First-principles data

Calculations on BiPS4 (Ibca, orthorhombic) with vdW-DF2 yield a ΔE_f of -0.32 eV per atom.
Calculations on antifluorite Na2Se with vdW-DF3-opt2 yield a ΔE_f of -1.08 eV per atom. In the lab, it shows a formation enthalpy of -341.4 kJ/mol (298 K).
With r²SCAN0, we obtain for c-BP a ΔE_f of -0.52 eV per atom. When it is measured, the formation enthalpy is -27.6 kcal/mol (cubic, 298 K).
Calculations on monoclinic GeP with HSE06 (remark: it relaxed far from the starting structure) yield a ΔE_f of -0.03 eV per atom. In the lab, it shows a formation enthalpy of -21 kJ/mol, or -0.109 eV/atom (298.15 K).
With HSEsol, we obtain for B20 CoSi (P213, cubic) a ΔE_f of -0.42 eV per atom. When it is measured, the formation enthalpy is -24 kcal/mol, or -0.52 eV/atom (FeSi type).
Calculations on ZrW2O8 (P213, cubic) with HSE06+D3 (remark: D3 may have made this false) yield a ΔE_f of -2.42 eV per atom.
Calculations on K2O2 (Cmce) with SCAN yield a ΔE_f of -1.22 eV per atom. In the lab, it shows a formation enthalpy of -496 kJ/mol (298 K).
Calculations on orthorhombic PrScO3 with HSE06 yield a ΔE_f of -3.61 eV per atom.
Calculations on Nd2Zr2O7 (Fd-3m) with revPBE yield a ΔE_f of -3.27 eV per atom. In experiments on it, the formation enthalpy is -4122 kJ/mol (298 K).
Calculations on Eu2W3O12 (C2/c, monoclinic) with HSEsol yield a ΔE_f of -2.53 eV per atom.
With HSEsol, we obtain for LBO (LiB3O5) a ΔE_f of -2.58 eV per atom. When it is measured, the formation enthalpy is -1113.7 kcal/mol for Li2B6O10, or -2.683 eV/atom (polycrystal, 298 K, solution calorimetry).
With r²SCAN0, we obtain for Bi2ZnB2O7 (Pba2, orthorhombic) a ΔE_f of -1.94 eV per atom.
Calculations on rock-salt YSb (Fm-3m, cubic) with PBE yield a ΔE_f of -1.18 eV per atom. Measurements on YSb (Fm-3m) find a formation enthalpy of -249.3 kJ/mol (powder, high-temperature direct synthesis calorimetry).
Calculations on Ta4AlC3 MAX phase with r²SCAN+rVV10, corrected for spin-orbit coupling yield a ΔE_f of -0.60 eV per atom.
With PET-OMATPES (a learned potential that was trained on r²SCAN), at its own relaxed structure and not DFT's, we obtain for CdSb (Pbca, orthorhombic) a ΔE_f of -0.10 eV per atom. When it is measured, the formation enthalpy is -15.1 kJ/mol, or -0.0783 eV/atom (298 K).
Calculations on CsCl-type YIr with SCAN yield a ΔE_f of -0.94 eV per atom. In the lab, YIr (Pm-3m) shows a formation enthalpy of -0.683 eV/atom (powder, direct synthesis calorimetry at 1473 K).
With vdW-DF-cx, we obtain for Sc2Al (P63/mmc) a ΔE_f of -0.36 eV per atom.
Calculations on Ba5Nb4O15 (P-3m1, trigonal) with r2SCAN yield a ΔE_f of -3.22 eV per atom.
Calculations on portlandite Ca(OH)2 with optB88-vdW yield a ΔE_f of -2.03 eV per atom. As measured, Ca(OH)2 (P-3m1) has a formation enthalpy of -235.8 kcal/mol (portlandite, 298 K).
Calculations on Pb7Bi4Se13 (C2/m, monoclinic) with PBEsol yield a ΔE_f of -0.45 eV per atom.
With vdW-DF2, we obtain for Tl2TeBr6 (P4/mnc, tetragonal) a ΔE_f of -0.68 eV per atom.
Calculations on orthorhombic GeS2 (Fdd2) with HSE06+D3 yield a ΔE_f of -0.39 eV per atom. When GeS2 (phase not stated) is measured, the formation enthalpy is -125.4 kJ/mol (298 K).
Calculations on KAg2PS4 (I-42m) with PBEsol yield a ΔE_f of -0.49 eV per atom.
Calculations on alpha-AlO(OH) with r²SCAN0 yield a ΔE_f of -2.56 eV per atom. When it is measured, the formation enthalpy is -2004.1 kJ/mol for Al2O2(OH)2, or -2.5964 eV/atom (diaspore, 298 K).